We ran r2SCAN meta-GGA on manganese niobium arsenide (MnNbAs2) (space group P-3m1) (+2% equibiaxial strain in (0001), other strain components zero) and found that its net magnetization is 0.9 μB/atom.
When InGaSb2 (space group P3m1) is calculated with PBE+D3, the volume is 33 Å^3/atom.
We ran PET-OMat-S+D3(BJ) (machine-learned potential) on CdN2Si (space group R3m) and found that its G_VRH is 61.95 GPa, its E_VRH is 162.7 GPa, its C11 is 219.6 GPa, its C12 is 84.90 GPa, its C13 is 88.95 GPa and its C33 is 381.0 GPa.
We ran DFT (PBE) on tantalum vanadium carbide (TaVC2) (space group P4/mmm) and found that its frequency of the lowest Γ-point optical mode (negative values denote imaginary frequencies) is 197.4 cm^-1.
We ran DFT-LDA on hafnium vanadium selenide (HfVSe4) (space group Pc) (+0.75% (001) biaxial strain) and found that its net magnetization is 0.2 μB/atom.
When SnSi3C2Ge2 (space group Cm) is calculated with DFT (PBEsol), the a-axis lattice constant is 11.24 Å, the unit cell dimension b is 3.148 Å, the length of lattice vector c is 7.263 Å, the density ρ is 4.859 g/cc, the mean distance to the closest neighbouring atom is 2.074 Å and the β (conventional cell) is 98.18 degrees.
We ran r2SCAN meta-GGA on B2 CuPd (space group Pm-3m) (+2% (001) biaxial strain) and found that its volume is 13 Å^3/atom. Measurements on unstrained CuPd (Pm-3m) find a volume of 13.34 Å³/atom (diffraction).
When RuCoSi2Sb2 (space group R3m) (-0.5% biaxial strain in the (0001) plane) is calculated with DFT (PBEsol), the lattice strain Δd/d0 of the (0001) planes is 0.865 %.
When A-type Y2O3 (space group P-3m1) is calculated with r2SCAN meta-GGA, the enthalpy of formation is -3.9 eV atom⁻¹. Experiment gives Y2O3 (cubic, Ia-3) a formation enthalpy of -455.4 kcal/mol (298 K).
When the Fe-Co-Pt-Ni compound Fe4Co2PtNi (space group Amm2) (-3.6% uniaxial strain parallel to [100]) is calculated with DFT (PBEsol), the net magnetization is 1.8 μB/atom.
When BCRe (space group P6_3mc) is calculated with DFT (PBE), the enthalpy of formation is 0.2 eV atom⁻¹.
We ran WC on hafnium molybdenum nitride (Hf2MoN3) (space group Immm) (at 12 GPa) and found that its electronic density of states near the Fermi level (within about 0.2 eV) is 0.350 states/eV per atom.
We ran r2SCAN meta-GGA on an atomically thin sheet of HfOSe (remark: doubtful) and found that its CBM depth below vacuum is 2.3 eV.
We ran rev-vdW-DF2 on PtSbTe3 (space group R-3m) and found that its a-axis lattice constant is 4.069 Å, its density ρ is 8.480 g/cc and its mean distance to the closest neighbouring atom is 2.857 Å.
We ran DFT (PBEsol) on 3R-CuInO2 (+0.5% (10-10) biaxial strain) and found that its frequency of the lowest Γ-point optical mode (negative values denote imaginary frequencies) is 125.2 cm^-1.
When BaCaLuAsO6 (space group F-43m) is calculated with PW91 (remark: doubtful: it includes the strain energy of another functional's geometry), the enthalpy of formation is -2.7 eV atom⁻¹.